First-principles data

WC predicts that the (11-20) surface plane of Al5PAs4 (R3m) (slab thickness = 4.0 Å) has an electron affinity of 3.8 eV. PBE+D3(BJ) gives the (001) surface plane of β-CsCl (slab thickness = 13.8 Å) an electron affinity of 1.0 eV. PET-OMat-S (machine-learned potential) predicts that Hg_Cd[0] in CdHgSSe (R3m) (pure-element reservoirs, 28-atom supercell) has a formation energy of 0.9 eV. HSE06@PBE predicts that beta-Ge3N4 (P63/m) has a calculated band gap of 3.6 eV. DFT-PBE gives CsRbLa2Si8 (C2) (remark: doubtful: it includes the strain energy of another functional's geometry) a formation energy of -0.1 eV/atom. optB86b-vdW predicts that the (001) surface plane of LiAg2 (P2/m) (slab thickness = 13.5 Å) has a work function of 3.5 eV. r2SCAN+rVV10 gives Br_S (site 2 of 4) in W3MoS8 (Pmm2) (1 in every 16 substituted) a calculated widest gap near the Fermi level of 0.631 eV and a calculated gap between filled and empty levels of 0.000 eV. Experiment gives Mo0.25W0.75S2 (alloy, P63/mmc) a band gap of 2.27 eV (1 layer, 300 K, scanning tunnelling spectroscopy). SevenNet-0 (machine-learned potential) predicts that the (110) surface plane of IrNiSi2 (Pmm2) (slab thickness = 4.5 Å) has a surface energy of 0.8 J/m2. DFT-PBEsol predicts that V_Si[0] (site 2 of 2) in CSi5N8 (I-4) (pure-element reservoirs, 56-atom supercell) has a formation energy of 10.4 eV. DFT (LDA) predicts that In3Al2N2As3 (Cm) has a volume of 19 Å³/atom. DFT-PBE predicts that the (11-20) surface of Zr3MoN4 (P-6m2) (4.7 Å film) has a surface energy of 1.8 J/m2. DFT-PBE gives CrSb2 (Pnnm) (remark: not the ground state) a formation energy of 0.1 eV/atom. DFT (r2SCAN) predicts that Zr_V[0] in cubic Laves phase ZrV2 (24-atom supercell) has a mean outward shift of the defect site's first shell of neighbours of 0.160 Å and a largest shift of a host atom of 0.167 Å. HSE06@PBE gives a two-dimensional (2D) nanosheet of BiAsSeTe2 (R3m) (3 monolayers) (remark: doubtful) an ionization energy of 5.0 eV. PET-OMat-S (machine-learned potential) gives In2Ga3PAs4 (I-4m2) a shear modulus (Hill average) of 32.33 GPa, a Young's modulus (Hill average) of 81.31 GPa, an elastic constant C11 of 105.3 GPa, an elastic constant C12 of 21.21 GPa, an elastic constant C13 of 41.10 GPa and an elastic constant C33 of 85.48 GPa. DFT (r2SCAN) predicts that a neutral H interstitial in Pt (Fm-3m) (27-atom cell) has a density of states within about 0.4 eV of the Fermi level of 1.330 states/eV per atom. revPBE predicts that a (11-20)-oriented slab of TaN (thickness ~7 Å, W replacing the outermost Ta atoms) has a density of states within about 0.2 eV of the Fermi level of 0.514 states/eV per atom. DFT-PBE gives LiGeNO (Pca2_1) (remark: doubtful: it includes the strain energy of another functional's geometry) a formation energy of -1.2 eV/atom. PBE+D4 predicts that BiCu (P6_3/mmc) (remark: doubtful) has a density of states within about 0.4 eV of the Fermi level of 0.420 states/eV per atom. DFT-PBE predicts that tetragonal MoO2 has a volume of 12 Å³/atom. In the lab, it shows a volume of 11.02 Å³/atom (diffraction). DFT-PBEsol predicts that the (001) surface plane of B1 ZnO (slab thickness = 10.7 Å) has an electron affinity of 4.4 eV. In the lab, ZnO (P63mc) shows an electron affinity of 4.35 eV (approximate). PET-MAD-S 1.6 (machine-learned potential) gives PdPb2 (I4/mcm) a volume of 24 Å³/atom. Experimentally, it has a volume of 22.95 Å³/atom (diffraction). DFT-PBE predicts that the (100) surface plane of PbSn4Se5 (I4/mmm) (slab thickness = 4.3 Å) has an electron affinity of 3.5 eV. DFT-PBEsol gives the (111) surface plane of fcc Cd (slab thickness = 17.7 Å) a mean distance to the nearest neighbour of 3.070 Å, a distance between the film's outermost nuclei of 15.19 Å and a shortest distance between two atoms of 3.055 Å. RPBE predicts that Hf_Ti in rock-salt TiC (1 in every 16 substituted) has a density of states within about 0.4 eV of the Fermi level of 0.156 states/eV per atom. rev-vdW-DF2 gives the (11-20) surface plane of CdHgS2 (P3m1) (slab thickness = 8.3 Å) an ionization energy of 6.1 eV. AM05 predicts that hcp Al (P63/mmc) has a density of states within about 0.2 eV of the Fermi level of 0.410 states/eV per atom and a mean Fermi velocity of 14.94 10⁵ m/s. HSE06@PBE predicts that the (110) surface of LiGaS2 (I-42d) (8.0 Å film) has a calculated band gap of 3.8 eV. Experimentally, bulk LiGaS2 (Pna21) has a band gap of 3.93 eV (300 K, optical absorption). DFT-PBEsol predicts that Ti4CN3 (C2/m) has a volume of 9 Å³/atom. MACE-MPA-0 (machine-learned potential) predicts that Tl_Sn in Pb3SnS4 (P4/mmm) (1 in every 4 substituted) has a substitution energy of 0.1 eV. DFT-PBE predicts that the (010) surface plane of TiWAl6 (C2/m) (slab thickness = 7.6 Å) has a surface energy of 1.8 J/m2. HSE06@PBE predicts that V_Te[0] (next to 1 Cd and 3 Zn) in MgCdZnTe3 (P3m1) (24-atom supercell) has a calculated widest gap near the Fermi level of 1.744 eV and a calculated gap between filled and empty levels of 1.744 eV.